First-principles data

With DFT (PBEsol), we obtain for SnC₆ [P6/mmm] (remark: doubtful: it relaxed to a cell whose proportions differ from the given one's by over 8%) a volume per atom of 15.2 Å³ per atom. With DFT (r2SCAN), we obtain for titanium [Im-3m] a volume per atom of 17.2 Å³ per atom. As measured, it has a volume of 17.68 Å³/atom (298 K, diffraction). Calculations on In₂B₂P₃As [Pmm2] ((100) biaxial strain, ε = +1.5%) with PET-OMat-S (machine-learned potential) yield a volume per atom of 18.9 Å³ per atom. With PET-OMat-S (machine-learned potential), we obtain for WO3 [Pm-3m] (+0.5% biaxial strain in the (001) plane) a volume per atom of 14.5 Å³ per atom. When unstrained WO3 (P21/c) is measured, the volume is 13.22 Å³/atom (diffraction). Calculations on SnGeSi₂O₈ [Imm2] ([010] axis strained uniaxially by +0.5%) with PET-MAD-S 1.6 (machine-learned potential) yield a volume per atom of 9.3 Å³ per atom. Calculations on LiCuIn₂Se₄ [I-4] with DFT (PBE) yield a volume per atom of 26.1 Å³ per atom. With MACE-MPA-0 (machine-learned potential), we obtain for SrPbHf₂O₆ [I-42m] a volume per atom of 14.1 Å³ per atom. Calculations on CoZn₃ [P4₂/mnm] with SevenNet-l3i5 (machine-learned potential) yield a volume per atom of 15.5 Å³ per atom. Calculations on ZrMoC₂ [R-3m] with DFT (PBE) yield a volume per atom of 11.5 Å³ per atom. With SevenNet-0 (machine-learned potential), we obtain for Ti₃Fe₅ [Im-3m] a volume per atom of 12.6 Å³ per atom. With DFT (r2SCAN), we obtain for vanadium monosulfide [P-6m2] a volume per atom of 13.1 Å³ per atom. Measurements on VS (P63/mmc) find a volume of 14.21 Å³/atom (diffraction). Calculations on In₂AuGaP₄ [Pmm2] ((100) biaxial strain, ε = +1.2%) with DFT (PBEsol) yield a volume per atom of 23.1 Å³ per atom. Calculations on KScZr₂O₆ [Pmm2] with DFT (PBE) yield a volume per atom of 14.9 Å³ per atom. Calculations on ReC2 [P63/mmc] with PET-OMat-S (machine-learned potential) yield a volume per atom of 9.5 Å³ per atom. With PET-MAD-S 1.6 (machine-learned potential), we obtain for orthorhombic InS [Pnnm] a volume per atom of 24.7 Å³ per atom. In experiments on it, the volume is 23.29 Å³/atom (diffraction). Calculations on Pb2SbNbO6 [Amm2] (+2.4% biaxial strain in the (001) plane) with DFT (PBEsol) yield a volume per atom of 15.8 Å³ per atom. With SevenNet-0 (machine-learned potential), we obtain for MgZnGe₂O₆ [R3] ((0001) biaxial strain, ε = +4.5%) a volume per atom of 10.8 Å³ per atom. With CHGNet 0.3.0 (machine-learned potential), we obtain for InNaO [P4/mmm] ((001) biaxial strain, ε = -1.5%) a volume per atom of 17.1 Å³ per atom. With DFT (r2SCAN), we obtain for B1 aluminum nitride ((110) biaxial strain, ε = -4.5%) a volume per atom of 7.7 Å³ per atom. In experiments on unstrained AlN (P63mc), the volume is 10.43 Å³/atom (diffraction). Calculations on Hg3S2Se [I-4m2] with DFT-LDA yield a volume per atom of 25.9 Å³ per atom. With DFT (r2SCAN), we obtain for Nb₂Se₃ [P2₁/m] a volume per atom of 20.6 Å³ per atom. Measurements on Nb2Se3 (P21/m) find a volume of 20.02 Å³/atom (diffraction). With PET-OMat-S (machine-learned potential), we obtain for ScAuGe [P4₂/mmc] a volume per atom of 21.5 Å³ per atom. In experiments on ScAuGe (P63mc), the volume is 18.34 Å³/atom (diffraction). With PET-MAD-S 1.6 (machine-learned potential), we obtain for β-tin silicon a volume per atom of 15.2 Å³ per atom. In the lab, Si (Fd-3m) shows a volume of 20.02 Å³/atom (300 K, diffraction). With WC, we obtain for layered LiCoO2 [R-3m] a volume per atom of 8.1 Å³ per atom. When it is measured, the volume is 8.06 Å³/atom (diffraction). With PET-OMat-S (machine-learned potential), we obtain for Fe₃Pt₂Co₃ [P-4m2] ((001) biaxial strain, ε = +0.5%) a volume per atom of 12.6 Å³ per atom. With DFT (r2SCAN), we obtain for CdHg₃STe₃ [Pmm2] a volume per atom of 33.0 Å³ per atom. Calculations on monoclinic aluminum niobate [C2/m] ([100] axis strained uniaxially by -0.5%) with DFT (PBE) yield a volume per atom of 12.0 Å³ per atom. Calculations on Ti₃Nb₂Cu₅ [P3m1] (at a pressure of 10 GPa) with MACE-MPA-0 (machine-learned potential) yield a volume per atom of 14.0 Å³ per atom. Calculations on CdHgZn₂S₄ [P3m1] ((0001) biaxial strain, ε = +2.4%) with SevenNet-0 (machine-learned potential) yield a volume per atom of 24.0 Å³ per atom. With DFT (PBEsol), we obtain for Zr2TaCo3 [Cm] a volume per atom of 15.3 Å³ per atom. With DFT (PBEsol), we obtain for Ba2LaNbO6 [C2/m] (-1% biaxial strain in the (001) plane) a volume per atom of 15.7 Å³ per atom. As measured, unstrained Ba2LaNbO6 (C2/m) has a volume of 15.61 Å³/atom (300 K, diffraction). With SevenNet-0 (machine-learned potential), we obtain for GaAl₂P₂As [Cm] ((001) biaxial strain, ε = +2%) a volume per atom of 22.2 Å³ per atom.